Q: What does PW91 give for tetragonal plumbous chloride (PbCl₂) (P4₂/mnm, tetragonal) (fixed PbBr₂ cell)?
A: The computed smallest direct gap is 3.293 eV.
Experiment gives PbCl2 (Pnma) a band gap of 4.86 eV (probably a direct gap, at an unstated temperature, from optical spectra, on microcrystals embedded in NaCl).

Q: What does PBEsol give for Mg2ZnO3 (P-3m1)?
A: The static permittivity is 14.

Q: What does LDA give for rhombohedral RuNi (R3̄m, rhombohedral)?
A: The density of states within about 0.2 eV of the Fermi level is 1.371 states/eV per atom and the mean Fermi velocity is 3.603 10⁵ m/s.

Task: estimate the WC result for tetragonal Ni₂AsBr (P4̄m2, tetragonal) (ε_[100] = +3.6%, uniaxial).
Answer: computed band gap 0.0 eV